Q: What does r²SCAN with independent particles and G0W0's gap, where absorption reaches 1 per μm give for antifluorite Mg2Ge (Fm-3m, #225) (structure from r2SCAN relaxation) (remark: by direct transitions alone, 1.24 eV above the indirect gap)?
A: The calculated optical bandgap is 2.00 eV.
As measured, it has a band gap of 0.54 eV (antifluorite, 298 K, indirect).

Task: estimate the r²SCAN with independent particles and HSE06's gap, where absorption reaches 1 per μm result for wurtzite AlN (P63mc) (on the r2SCAN structure).
Answer: calculated optical bandgap 5.67 eV
As measured, AlN (P63mc) has a band gap of 6.02 eV (298 K, direct).

Q: What does r²SCAN+U+rVV10 with independent particles and r²SCAN+U+rVV10's gap, where absorption reaches 1 per μm give for lawrencite (FeCl2) (R-3m, #166) (at the r2SCAN+U+rVV10 geometry) (remark: by direct transitions alone, 0.64 eV above the indirect gap)?
A: The calculated optical bandgap is 3.23 eV.

Task: estimate the G0W0 and the Wannier-Mott model, for the lowest exciton, which may be dark or indirect result for δ-Y2S3 (structure from r2SCAN relaxation) (remark: with the binding by the Wannier–Mott model).
Answer: calculated optical bandgap 2.77 eV
When Y2S3 (P21/m) is measured, the band gap is 2.58 eV (monoclinic).

Q: What does r²SCAN with independent particles and HSE06's gap, where absorption reaches 1 per μm give for tetragonal Li2EuGeS4 (I-42m, #121) (structure from r2SCAN relaxation) (remark: by direct transitions alone, 0.10 eV above the indirect gap)?
A: The calculated optical bandgap is 2.23 eV.
In the lab, it shows a band gap of 2.54 eV.